Computed values

crystal  space group  case  expt.  method  computed E_g (direct) [eV]
AuBiF4  Cmmm  -  -  HSE06@PBE  1.980
AuSO3  P21/m  -  -  HSE06@PBE  1.255
Na2HgI4  I-4  on the lattice of Ag2HgI4  -  DFT-PBE  2.201
MgZnO2  R3m  at 2 GPa  MgZnO2 (alloy, P63mc): band gap = 4.5 eV (film)  DFT (LDA)  1.592
bismuth scandate  R3c  under 5 GPa  -  HSE03  3.986
spinel sodium molybdate  -  -1% uniaxial deformation along [001]  unstrained Na2MoO4 (Fd-3m): optical gap = 4.57 eV (absorption edge from [F(R)hv]^2 plot, UV-Vis diffuse reflectance)  DFT (r2SCAN)  4.871
hexagonal tungsten(VI) oxide  P6/mmm  shear strain of +4.5% between the [11-20] and [1-100] directions  unstrained WO3 (P21/c): smallest direct gap = 3.5 eV (direct optical gap, photoelectrochemical)  HSE06@PBE  2.796
HfPtS4  P2/m  +1.5% biaxial strain in the (100) plane  -  optB88-vdW  0.959